Simulation summary

β-GaO(OH) was studied in r2SCAN+U, where its E_form equals -1.78 eV atom⁻¹. Measurements on GaO(OH) (Pnma) find a formation enthalpy of -705.1 kJ/mol (powder, from solubility measurements and heat-capacity entropy).
Within hybrid DFT (HSE06), NbBr4 (space group C2/m, #12) is found to have a calculated direct gap E_g^dir of 1.82 eV.